Q: What does PET-OMat-S (machine-learned potential) give for Mn substituting for Ge in Hf3Ge2 (hafnium germanide) [P4/mbm, no. 127] (1-in-12 replacement)?
A: The substitution energy is 1.9 eV.

Q: What does DFT-r2SCAN give for a (100) film of Pd-Ni compound Pd5Ni7 (approximately 12 Å in thickness, {10-12}-oriented in the parent hexagonal frame, platinum in place of the outermost palladium)?
A: The net magnetic moment is 0.6 μB per atom.

Task: estimate the DFT-PBEsol result for a neutral native In interstitial in La9In3C2 (lanthanum indium carbide) [P-3m1, no. 164] (28 atoms per supercell).
Answer: density of states within about 0.4 eV of the Fermi level 0.823 states/eV per atom

Q: What does mBEEF give for Pt substituting for Ir in Fe-Ir compound Fe3Ir [P4/mmm, no. 123] (1-in-8 replacement)?
A: The density of states within about 0.4 eV of the Fermi level is 0.547 states/eV per atom, the spin polarisation near the Fermi level is -36.36 %, the net spin moment of the cell is 75.68 μB and the largest spin moment on one atom is 3.021 μB.

Q: What does DFT-HSE06 give for CsRb2Au3As2 (cesium rubidium gold arsenide) [R-3m, no. 166]?
A: The volume is 32 Å³ per atom.

Task: estimate the DFT-HSE06 result for the (110) surface of Sc2Zr3C4 [C2/m] (12.5 Å film).
Answer: work function 3.5 eV

Task: estimate the SCAN+rVV10 result for a neutral Mo vacancy in V2WMoTe8 [P3m1] (48-atom cell) (remark: doubtful).
Answer: net spin moment of the cell 8 μB

Q: What does rSCAN give for a sheet of S4Se2Sn3?
A: The ionization potential is 6.6 eV.

Q: What does DFT (LDA) give for the Ba-Rh compound Ba2Rh [P-3m1, no. 164]?
A: The formation energy is -0.1 eV per atom.

Task: estimate the DFT-r2SCAN result for a neutral Mn-on-Si antisite (4-fold site) in LaYMn4Si4 (lanthanum yttrium manganese silicide) [P4/mmm, no. 123] (30 atoms per supercell) (remark: doubtful).
Answer: mean outward shift of the defect site's first shell of neighbours 0.020 Å and largest shift of a host atom 0.062 Å

Task: estimate the MS-B86bl result for a (110)-oriented surface of Mg-Pd-Zn compound Mg3PdZn [C2/m, no. 12] (slab thickness = 8.7 Å) (remark: doubtful: it includes the strain energy of another functional's geometry).
Answer: surface energy 0.9 J/m²

Q: What does DFT-HSE06 give for CN2Zn [I-42d, no. 122]?
A: The volume is 13 Å³ per atom.
When CN2Zn (I-42d) is measured, the volume is 13.16 Å³/atom (293 K, diffraction).

Task: estimate the DFT-HSE06 result for a neutral P vacancy defect (next to 4 Ga) in AlGa5N4P2 [P3, no. 143] (36 atoms per supercell).
Answer: calculated widest gap near the Fermi level 1.395 eV and calculated gap between filled and empty levels 0.000 eV

Task: estimate the rev-vdW-DF2 result for F2OV [Imm2, no. 44].
Answer: largest spin moment on one atom 1.027 μB

Q: What does DFT-r2SCAN give for Fe substituting for Ir in Ca4IrO6 (calcium iridium oxide) [R-3c, no. 167] (1-in-4 replacement)?
A: The lattice constant a is 9.279 Å, the lattice constant c is 11.11 Å, the mean distance from the doped site to its 6 nearest neighbours is 1.916 Å and the change in volume per atom is -1.209 %.

Q: What does HSE03 give for the CsF4Sb (100) surface [C2, no. 5] (slab thickness = 15.1 Å)?
A: The electron affinity is 2.0 eV.

Task: estimate the DFT-PBEsol result for Cd substituting for Pt (site 1 of 2) in D024 TiPt3 [P63/mmc] (1 in 24).
Answer: density of states within about 0.4 eV of the Fermi level 0.616 states/eV per atom

Q: What does DFT-PBEsol give for CaCu3O4 (calcium copper oxide) [Cmmm, no. 65] (remark: doubtful: the moment doesn't fit the electron count, so bands are partly filled on this k-mesh)?
A: The density of states within about 0.4 eV of the Fermi level is 0.354 states/eV per atom, the spin polarisation near the Fermi level is 3.15 % and the largest spin moment on one atom is 0.150 μB.

Task: estimate the DFT-PBEsol result for a (010)-oriented surface of La-Au compound LaAu6 [C2/c, no. 15] (slab thickness = 7.8 Å).
Answer: density of states within about 0.2 eV of the Fermi level 0.394 states/eV per atom

Q: What does DD-RSH-CAM give for a neutral S vacancy (site 7 of 7) in CdZn7S7Se [Pm] (32-atom cell)?
A: The calculated widest gap near the Fermi level is 2.706 eV and the calculated gap between filled and empty levels is 2.706 eV.

Task: estimate the MACE-MPA-0 (machine-learned potential) result for Cu substituting for Ag in Pd2AgSe4 (palladium silver selenide) [I41/amd, no. 141] (1-in-4 replacement).
Answer: substitution energy -0.1 eV

Task: estimate the DFT-PBEsol result for a neutral Pt vacancy (site 4 of 4) in Mg2Pt9Ni [P4/mmm] (48-atom cell, from the pure elements) (remark: doubtful).
Answer: formation energy 1.8 eV

Task: estimate the EAM (force field) result for the Fe-Pt-Ni compound Fe2Pt5Ni3 [C2/m, no. 12].
Answer: volume 13 Å³ per atom

Q: What does DFT-PBEsol give for the (110) surface of Mn8Si [I4/mmm] (10.4 Å film) (remark: doubtful)?
A: The surface energy is 3.3 J/m².

Q: What does DFT-PBEsol give for P substituting for S (next to 2 Cd and 2 Mg) in Cd3Mg3S2Te4 [P1, no. 1] (1-in-6 replacement)?
A: The substitution energy is 2.4 eV.

Task: estimate the DFT-HSE06 result for the Ti-Co-In compound Ti2CoIn [C2/m, no. 12] (remark: doubtful: it includes the strain energy of another functional's geometry).
Answer: formation energy -0.2 eV per atom

Task: estimate the SCAN+rVV10 result for a sheet of YI3 (yttrium iodide) [R-3, no. 148] (thickness 1 layer).
Answer: electron affinity 3.5 eV

Q: What does DFT (LDA) give for a sheet of WVS4 (tungsten vanadium sulfide) [Cm, no. 8] (thickness 1 layer)?
A: The work function is 6.1 eV.

Q: What does DFT-HSE06 give for a (100)-oriented surface of Ru-Rh-Co compound RuRhCo [I4mm, no. 107] (slab thickness = 9.2 Å) (remark: doubtful: it includes the strain energy of another functional's geometry)?
A: The surface energy is 2.2 J/m².

Task: estimate the DFT-PBEsol result for the (100) surface of Y2ScAu [Imm2] (3.6 Å film).
Answer: calculated band gap 0.0 eV

Task: estimate the r2SCANh result for Ta substituting for Zn in chalcopyrite As2GeZn [I-42d, no. 122] (1-in-8 replacement) (remark: doubtful: the k-mesh, or the interpolation on it, may be too coarse).
Answer: net spin moment of the cell 1 μB and largest spin moment on one atom 0.583 μB

Task: estimate the MACE-MPA-0+D3(BJ) (machine-learned potential) result for a sheet of GeP [P-3m1, no. 164] (layer count 4).
Answer: cleavage energy 0.6 J/m²